How well do first-principles methods describe C5H11F3N2 (P-1)?

Volume. Calculations give 8.23 Å³/atom with r2SCAN+rVV10. In the lab it is 8.90 Å³/atom (100 K, diffraction).